Computed values

- Rb4CsI5 (space group Immm): PET-OMat-S+D3(BJ) (machine-learned potential) average volume per atom 50.8 A^3/atom
- In1 N1 Zr2 (space group P6_3/mmc): SevenNet-0 (machine-learned potential) average volume per atom 17.8 A^3/atom
- TaVTi2Se8 (space group P-1): r2SCAN+rVV10 average volume per atom 22.0 A^3/atom
- Ca1 F6 Na1 Y1 (space group P3): PET-MAD-S 1.6 (machine-learned potential) average volume per atom 12.1 A^3/atom
- Ca2 Hf1 O4 (space group I4/mmm): LDA average volume per atom 13.6 A^3/atom
- Hf1 Si4 Ti1 Zr4 (space group P4/m), (001)-plane biaxial strain: -2%: r2SCAN average volume per atom 17.7 A^3/atom
- C10H6Cl2N2O4 (space group P-1): r2SCAN+D3(BJ) average volume per atom 11.5 A^3/atom [experiment: volume = 11.90 Å³/atom (150 K, diffraction)]
- Al2 Ba3 O6 (space group I4/mmm): PBEsol average volume per atom 14.5 A^3/atom